[PBEsol] Zn4Cd6SeSTe8 (P1): hole effective mass m_h* harmonically averaged over directions = 0.160 m0
[vdW-DF3-opt2] Ag2 Be1 Hf1 S4 (I-42m, No. 121): formation enthalpy = -0.85 eV per atom
[r2SCAN+rVV10] Mn2 S6 Ti1 (C2/m, No. 12): formation enthalpy = -1.09 eV per atom
[PBEsol] Au5Zn (P-62m): compression modulus = 165 GPa
[BEEF-vdW] Co2 In1 Nb2 (P4/mbm, No. 127): formation enthalpy = -0.10 eV per atom
[PBEsol] Fe1 Ga5 Y1 (P4/mmm, No. 123): density of electronic states g(E) within roughly 0.2 eV on either side of the Fermi level = 0.434 states/eV per atom
[PBEsol] Co2 Fe1 Ge4 (C2/m, No. 12): average volume per atom = 14.2 Å^3/atom
[HSE06] CuAu-ordered CuInS2 (P-4m2, No. 115): unit-cell parameter a = 3.944 Å, lattice parameter c = 5.516 Å, D_calc = 4.694 g/cm³, avg. NN distance r_NN = 2.374 Å, minimum first-shell coordination distance d_min of S = 2.340 Å, longest S bond length in the first coordination shell = 2.477 Å; vs experimental value: a = 3.932, c = 5.498 Å (single crystal, single-crystal X-ray diffraction); CuInS2 (chalcopyrite, I-42d): density = 4.75 g/cm³
[DD-PBE0] 2H-CuCrO2, up-up-down-down spin configuration: theoretical electronic band gap = 2.56 eV; vs experimental value: CuCrO2 (R-3m): band gap = 3.2 eV
[WC] As1 H1 Sr1 (R3m, No. 160), +1.5% (0001) biaxial strain: median optical transition energy = 3.704 eV
[PBEsol] La2 O7 Si2 (Fd-3m, No. 227) (remark: without LO-TO splitting): highest optical phonon frequency at Γ = 658 1/cm
[PBEsol] SmB5C (P4mm): density of electronic states g(E) within roughly 0.2 eV on either side of the Fermi level = 1.400 states/eV per atom, spin polarisation in the vicinity of the Fermi level = 91.37 %, largest local magnetic moment (spin contribution) = 5.502 μ_B